Simulation summary

Crystal; Space group; Functional; Incompressibility [GPa]; experimental value
Ba6Hf3TaMoReO18; Pm; r2SCAN meta-GGA; 172; -
V₂WO₈; Cm; r2SCAN meta-GGA; 95; -
PbFe₂TeO₆; Cmc2₁; r2SCAN+U; 90; -
Li₂Si₂O₅·10H₂O; C2; r2SCAN meta-GGA; 28; -
MnAlB₃O₇; C2/m; r2SCAN+U; 209; -
Nb₃Fe₈Zn; P3m1; r2SCAN meta-GGA; 167; -
CrRu₄Ga₂Al; R3̄m; r2SCAN meta-GGA; 220; -
LiNO3; P6322; r2SCAN meta-GGA; 39; LiNO3 (R-3c): bulk modulus = 40 GPa
LaLuMgAl; F4̄3m; r2SCAN meta-GGA; 52; -
LiSrCuGeSe₄; I4̄; r2SCAN+rVV10; 45; -
Cs₁₀Rb₂TiPb₅Sn₃S₄; P2₁/m; r2SCAN+rVV10; 14; -
Mn2Zr3O8; P4332; r2SCAN+U; 92; -
BeTiN₂; P3m1; r2SCAN meta-GGA; 238; -
LiSi₂BN₄; I4̄; r2SCAN meta-GGA; 246; -
HgAsO3; P-31m; r2SCAN+rVV10; 106; -
Zn₂Mn₂Nb₂O₉; P3̄c1; r2SCAN+U; 149; -
ScCoGe; P-62m; r2SCAN meta-GGA; 117; -
TcCo₂Pt; Cmcm; DFT (PBEsol); 277; -
Ce2Co12P7; P-6; r2SCAN meta-GGA; 203; -
Zr₂Nb₃Fe₇; P3̄m1; DFT (PBEsol); 187; -
HfV2; I41/amd; r2SCAN meta-GGA; 118; HfV2 (Fd-3m): bulk modulus = 117 GPa (sound velocity)
CdFe₂Te₄; P2₁; r2SCAN meta-GGA; 22; -
HI₂O₅F; P1; r2SCAN+rVV10; 22; -
Ba₂SrY₂Cu₂PtO₁₀; C2/m; r2SCAN+U; 116; -
NaLaRu₄As₄; P4/mmm; r2SCAN meta-GGA; 76; -
GaGe₁₄Sb; F4̄3m; r2SCAN meta-GGA; 66; -
Cu2MgSnS4; Pm; r2SCAN+rVV10; 81; -
CuTiO₃; P1̄; r2SCAN+U; 127; -
Ag₂Cd₅SnO₈; I4/mmm; r2SCAN meta-GGA; 135; -
Fe7RuO12; P1; r2SCAN+U; 217; -
CuNbO3; R3c; r2SCAN+U; 171; -
Mn2Ga2Sn3Si2; I4/mmm; r2SCAN meta-GGA; 92; -